Computed values

mBJ run on Ge2ZrSiO6 in No. 25 finished: calculated electronic band gap = 2.7 eV
DFT (PBEsol) run on Rb2Cu2Ti2PN3 in Fmm2 finished: cell parameter a = 7.332 Å, b lattice parameter = 7.345 Å, c lattice constant = 13.58 Å, ρ = 4.238 g/cm3, average nearest-neighbor distance = 2.196 Å
HSE03 run on PtZrTiS6, two-dimensional crystal finished: ionization potential = 6.6 eV
WC run on NaMnO2 in No. 2 finished: maximum spin magnetic moment on a single atom = 3.036 μ_B [lab value: ordered moment = 2.92 μB (for Mn, neutron powder diffraction)]
DFT (PBEsol) run on In4SbBi3 in No. 38 finished: N(E) within ~0.2 eV of EF = 0.287 states/eV per atom
DFT (PBEsol) run on RuNiGe2 in No. 11 finished: distance from nickel to the closest atom in its first coordination shell = 2.369 Å, largest Ni–ligand distance in the first coordination shell = 2.568 Å
r2SCAN meta-GGA run on Sr2AlNbO6 in No. 123, under uniaxial strain of +1.5% in the [100] direction finished: E_strain = 2.386 meV atom⁻¹, σ_uniaxial (tensile > 0) = 4.371 GPa
DFT (PBEsol) run on Pt3In5Al in No. 156 (remark: doubtful: the k-mesh, or the interpolation on it, may be too coarse) finished: cell parameter a = 4.407 Å, c lattice constant = 11.11 Å
PET-MAD-S 1.6 (machine-learned potential) run on B2 NiAl, (110)-plane biaxial strain: +1.6% finished: mean atomic volume = 12 A^3/atom [lab value: unstrained NiAl (Pm-3m): volume = 11.96 Å³/atom (diffraction)]
r2SCAN+rVV10 run on WMoSe2Te2 in No. 187, (0001)-plane biaxial strain: -1.2% (remark: doubtful: it includes the strain energy of another functional's geometry) finished: E_strain = 12.52 meV atom⁻¹
DFT (PBEsol) run on PdNiGeSi in No. 31 finished: mean atomic volume = 14 A^3/atom
HSE06 hybrid DFT run on BN in Fmm2 finished: calculated electronic band gap = 4.7 eV [lab value: BN (hexagonal, P63/mmc): band gap = 6.5 eV (approximate)]
PBE+D3 run on SbSn2 in No. 3 (remark: doubtful) finished: N(E) within ~0.4 eV of EF = 0.523 states/eV per atom
rSCAN run on MgCdSe2 in No. 43 finished: calculated electronic band gap = 2.1 eV
PW91 run on BaCaHf2O6 in No. 107 finished: calculated electronic band gap = 3.7 eV
DFT (PBE) run on HfMoN2 in No. 164, (10-10)-plane biaxial strain: -2% finished: N(E) within ~0.2 eV of EF = 0.304 states/eV per atom, E_strain = 18.23 meV atom⁻¹, average in-plane stress (tensile positive) = -13.35 GPa
CHGNet 0.3.0 (machine-learned potential) run on In5GaAl2N8 in No. 8, (001)-plane biaxial strain: -2.4% finished: E_strain = 8.546 meV atom⁻¹, average in-plane stress (tensile positive) = -4.037 GPa
DFT (PBEsol) run on Pb4Hg4S7Se in No. 8 finished: ρ = 6.959 g/cm3, average nearest-neighbor distance = 2.622 Å, cell parameter a = 16.74 Å, b lattice parameter = 8.787 Å, c lattice constant = 6.276 Å, interaxial angle β in the conventional cell = 90.19 deg
DFT (PBEsol) run on rutile HfO2 finished: bulk elastic modulus = 229 GPa [lab value: HfO2 (PbCl2 type, Pnma): bulk modulus = 340 GPa]
r2SCAN meta-GGA run on RbBiF6 in No. 148 finished: ρ = 5.068 g/cm3, average nearest-neighbor distance = 2.124 Å, cell parameter a = 7.711 Å, c lattice constant = 7.797 Å, average distance from the Bi site to its 6 nearest neighbors = 2.006 Å [lab value: a = 7.71, c = 7.89 Å (powder)]
DFT (PBEsol) run on Zr4CdAlC2 in No. 187, (0001)-plane biaxial strain: +0.75% finished: N(E) within ~0.2 eV of EF = 0.599 states/eV per atom
PBE+D3(BJ) run on Cu7Al2Ga2 in No. 187, under uniaxial strain of +3% in the [1-100] direction finished: N(E) within ~0.4 eV of EF = 0.230 states/eV per atom
r2SCAN meta-GGA run on Nb3Al3C5 in No. 194 finished: ρ = 5.667 g/cm3, average nearest-neighbor distance = 2.089 Å, cell parameter a = 3.257 Å, c lattice constant = 26.77 Å, average distance from the Nb site to its 6 nearest neighbors = 2.304 Å
DFT (PBE) run on Cs6ZnSnTe6 in No. 8 finished: calculated electronic band gap = 1.2 eV
DFT (PBEsol) run on Ba2BiSbO6 in R-3 finished: mean atomic volume = 16 A^3/atom [lab value: volume = 15.66 Å³/atom (diffraction)]
DFT (PBEsol) run on Ca3PbS in No. 221, pressurized to 1 GPa (remark: doubtful: differences from other cells or methods may come from unequal k-meshes, smearings or other settings) finished: G_Hill = 30.42 GPa, Hill Young's modulus EH = 74.28 GPa, elastic stiffness coefficient c11 = 111.8 GPa, elastic stiffness coefficient c12 = 10.61 GPa, elastic stiffness coefficient c44 = 21.35 GPa, Poisson's ratio (Voigt–Reuss–Hill average) = 0.221
DFT (PBE) run on SrMgDySbO6 in No. 216 finished: N(E) within ~0.2 eV of EF = 0.615 states/eV per atom, spin polarization around the Fermi energy = -95.34 %, maximum spin magnetic moment on a single atom = 4.896 μ_B
DFT (PBE) run on PdAu3Sn2 in No. 12, (001)-plane biaxial strain: +1.5% finished: N(E) within ~0.4 eV of EF = 0.388 states/eV per atom, E_strain = 1.452 meV atom⁻¹, average in-plane stress (tensile positive) = 0.738 GPa
PET-OMAD-S (machine-learned potential) run on Bi3Sb in R3m, +1% biaxial strain in the (0001) plane finished: mean atomic volume = 34 A^3/atom
DFT (PBEsol) run on pyrargyrite (Ag3SbS3), pressurized to 0.5 GPa finished: CBM effective mass = 0.40 m_e
rev-vdW-DF2 run on GeBiSb3Te7 in No. 156, under uniaxial strain of -0.8% in the [1-100] direction finished: cell parameter a = 4.303 Å, c lattice constant = 23.74 Å, ρ = 6.684 g/cm3, average nearest-neighbor distance = 3.036 Å, distance from antimony to the closest atom in its first coordination shell = 3.019 Å, largest Sb–ligand distance in the first coordination shell = 3.197 Å
LAK run on Ir3Te5Se in No. 8 finished: N(E) within ~0.2 eV of EF = 0.186 states/eV per atom